Computed values

Compound, Symmetry, System, Theory, Remark, Result, measured
AuAg2Bi2, Cmce, -, GGA-PBEsol, -, average volume per atom 22.5 Å^3/atom, -
Cd2Hg2S3Se, P3m1, -, GGA-PBEsol, -, arithmetic mean of the Voigt and Reuss shear moduli 15.78 GPa; VRH Young's modulus 43.42 GPa; stiffness matrix element C11 80.57 GPa; stiffness matrix element C12 50.32 GPa; stiffness matrix element C13 42.80 GPa; stiffness matrix element C33 90.10 GPa, -
IrRuSi4, P4/mmm, fixed RuCoSi4 cell, GGA-PBE, -, DOS near EF (about ±0.2 eV) 0.485 states/eV per atom, -
GaLaO3, Imma, "ε_biax = +1.5% in the (010) plane, all other strains zero", GGA-PBE, -, calculated E_gap 3.26 eV, "unstrained GaLaO3 (orthorhombic perovskite, Pnma): band gap 4.4 eV"
HfN4Nb2Ti, P2/m, "(001) biaxial strain, ε = -0.75%", GGA-PBEsol, -, longest Hf–X distance (X = first-shell neighbor) 2.173 Å; strain along the (001) plane normal 0.729 %, -
high-temperature clinoenstatite (MgSiO3), C2/c, -1% uniaxial strain along [010], GGA-PBEsol, -, conduction-band effective mass 0.43 m0, -
cubic perovskite O3PbTi, -, relaxed from Pm-3m, GGA-PBE, -, average volume per atom 12.5 Å^3/atom, "O3PbTi (P4mm): volume 12.62 Å³/atom (298 K, diffraction)"
Sc2Se2Te, -, "ultrathin sheet, biaxially strained in plane by +2.4%", r²SCAN, -, EA 4.52 eV, -
AsNa3Se4, P-421c, "(001) biaxial strain, ε = +2.25%", PBE+D3(BJ), -, conduction-band effective mass 0.47 m0, -
KO2SV, P4mm, -, PET-OMat-S (machine-learned potential), without LO-TO splitting, highest Γ-point phonon frequency 511 1/cm, -
C2Si2SnZr, P3m1, -, rev-vdW-DF2, doubtful: it includes the strain energy of another functional's geometry, enthalpy of formation 0.35 eV atom⁻¹, -
Cd3CoS2Se2, Amm2, non-spin-polarized, GGA-PBE, -, a 4.140 Å; lattice parameter b 8.407 Å; cell length c 11.41 Å; volumetric mass density 5.171 g/cm3; average nearest-neighbor distance ⟨dNN⟩ 2.418 Å, -
α-Ti, P63/mmc, -, GGA-PBE, -, DOS near EF (about ±0.2 eV) 1.101 states/eV per atom; average Fermi velocity 2.510 10⁵ m/s, -
AlCNbTi, P-3m1, "P-3m1 site ordering, fraction of unlike pairs = 17%", WC, -, DOS near EF (about ±0.4 eV) 0.367 states/eV per atom, -
CaO3Zr, P3m1, "(0001) biaxial strain, ε = +1%", SevenNet-l3i5+D3(BJ) (machine-learned potential), -, average volume per atom 12.8 Å^3/atom, unstrained CaO3Zr (Pm-3m): volume 12.99 Å³/atom (diffraction)
MnPb2Si2Ta, C2/m, -, GGA-PBE, -, DOS near EF (about ±0.2 eV) 0.569 states/eV per atom; spin polarization near the Fermi level -27.24 %; largest single-site spin moment (m_max) 3.622 μB, -
Ag3Cu3Sn2, Pmm2, "ε_biax = +2% in the (001) plane, all other strains zero", DFT-LDA, -, DOS near EF (about ±0.2 eV) 0.270 states/eV per atom, -
In2O3, R-3c, at 15 gigapascals, GGA-PBEsol, -, average volume per atom 11.8 Å^3/atom, In2O3 (R-3c) at ambient pressure: volume 12.61 Å³/atom (diffraction)
ordered Sn0.5Ge0.5N, Ima2, "(001) biaxial strain, ε = +1.5%", GGA-PBEsol, -, longest Sn–X distance (X = first-shell neighbor) 2.264 Å; strain along the (001) plane normal -0.668 %, -
HfP2V, Imm2, -, SCAN, doubtful: it includes the strain energy of another functional's geometry, enthalpy of formation -0.97 eV atom⁻¹, -
MoS8VW2, P3m1, fixed TaW2MoS8 cell, GGA-PBE, -, calculated E_gap 0.00 eV, -
Pt2S8SnTi, C2/m, -, GGA-PBE, -, hole effective mass mh* harmonically averaged over directions 0.854 m0, -
MoSiC2, R3m, -, TPSS, -, calculated E_gap 0.00 eV, -
LaSiTi, I41md, -, MACE-MPA-0 (machine-learned potential), -, stiffness matrix element C44 27.63 GPa; Poisson's ratio (Voigt–Reuss–Hill average) 0.355; polycrystalline longitudinal elastic wave velocity vl 4.561 km/s; polycrystalline shear wave velocity 2.164 km/s; θD^el 251.5 K, -